Computed values

Bi2O2Se (I4/mmm) by an independent-particle absorption spectrum (r2SCAN, shifted to HSE06's gap) -> calculated offset of the absorption edge above E_g 1.07 eV, birefringence value (Δn) at λ = 589 nm 0.701, real part of the complex refractive index at 589 nm 3.76
Cu2AsS4 (I-42m) by r2SCAN+rVV10, for the best-conducting or the mean polarisation (remark: above a zero of ε1 at 1.22 eV that is too damped to count) -> lowest plasmon resonance energy (max-conductivity or avg. polarization) 19.69 eV
rock-salt CaS (Fm-3m) by evGW0 from r2SCAN -> lowest direct quasiparticle bandgap at the evGW₀ level 5.64 eV; vs expt.: smallest direct gap 5.3 eV
Y4PdCd (F-43m), (311) surface plane by r2SCAN -> E_surf 1.16 J m-2
Ni2In-type CaF2 (P63/mmc) by r2SCAN+rVV10 (remark: without LO-TO splitting) -> highest-frequency Γ mode without LO–TO splitting 434 cm⁻¹; vs expt.: CaF2 (fluorite, Fm-3m): highest zone-centre phonon 323 cm⁻¹ (single crystal, 300 K, Raman spectroscopy)
Pb3ZnTa2O9 (Cm) by r2SCAN -> net spin moment 0.00 μ_B/atom
ScMnSi (P-62m) by r2SCAN -> calculated electronic band gap 0.00 eV
β-MoB2 (R-3m), (10-17) surface plane by r2SCAN+rVV10 -> E_surf 3.23 J m-2
TaNb2Au (Cmmm) by Meep, on r2SCAN -> dense-line contrast of the mask 91.0 %, mask ΔBF between two pitches 11.3 nm
La2CdIn5 (P4/mmm) by r2SCAN+rVV10 -> calculated electronic band gap 0.00 eV
CsBi5S8 (C2/m) by r2SCAN+rVV10 -> E_form -0.58 eV/atom
SrFe2OS2 (Pmmn) by r2SCAN -> E_form -1.49 eV/atom
ZrNiAl-type LaPtSn by r2SCAN+rVV10 -> net spin moment 0.00 μ_B/atom
CaCuMg30O32 (P4/mmm) by r2SCAN+U -> cell volume per atom 9.4 Å³/atom
Al4CO4 (Cmc21) by r2SCAN+rVV10 -> ω_max(Γ) without LO-TO splitting 923 cm⁻¹, Raman efficiency of the most intense line between 700 and 1400 cm⁻¹ 2.83 10⁻⁹ per cm and steradian, Raman area ratio A_peak/A_total (strongest peak within 700–1400 cm⁻¹ over full spectrum) 4 %, total Raman dS/dΩ (non-LO modes, 700–1400 cm⁻¹) 14.8 10⁻⁹ per cm and steradian
Mo3Cr (Fm-3m) by r2SCAN -> current spin polarization P (majority minus minority) -13 %, smallest principal value of the plasma frequency tensor 5.43 eV, largest plasma energy ħω_p along any direction 5.43 eV, ρλ product 10.4 10⁻¹⁶ Ω m², ρλ figure of merit along the optimum axis 10.4 10⁻¹⁶ Ω m², ρλ figure of merit along the least favorable axis 10.4 10⁻¹⁶ Ω m²